Crystal & Symmetry & System & Method & Remark & Result & lab value \\
\hline
rock-salt AgCl & Fm-3m & - & r²SCAN & - & average volume per atom 21.3 Å^3/atom & volume 21.33 Å³/atom (diffraction) \\
ScAuGe & P63mc & - & r²SCAN & doubtful & average DOS within approximately ±0.2 eV of the Fermi level 0.143 states/eV per atom & - \\
ordered MoS1.5Se0.5 & P3m1, trigonal & neutral sulfur-site vacancy (V_{S}) (site 2 of 3), supercell size: 24 atoms, reference: pure elements & PET-MAD-S 1.6+D3(BJ) (machine-learned potential) & - & defect formation energy 3.19 eV & - \\
C38-type MnAlGe & - & - & r²SCAN & doubtful: it includes the strain energy of another functional's geometry & ΔH_f -0.19 eV atom⁻¹ & - \\
ZrNbP & Pnma, orthorhombic & - & WC & - & calculated energy gap 0.00 eV & - \\
Ga6P3Sb2As & Pm, monoclinic & - & r²SCAN & - & harmonic average of the effective mass of holes over crystal directions 0.141 m0; energy relative to the composition-weighted average of Ga2PAs and Ga2PSb in their Pm forms 15.55 meV/atom & - \\
GeSb2Se4 & R3m & - & rev-vdW-DF2 & - & lattice parameter a 4.022 Å; lattice constant c 38.93 Å & - \\
RuCoSi4 & C2/m, monoclinic & (110) slab, 10.7-Å-thick slab & GGA-PBE & doubtful: it includes the strain energy of another functional's geometry & surface formation energy 1.73 J m-2 & - \\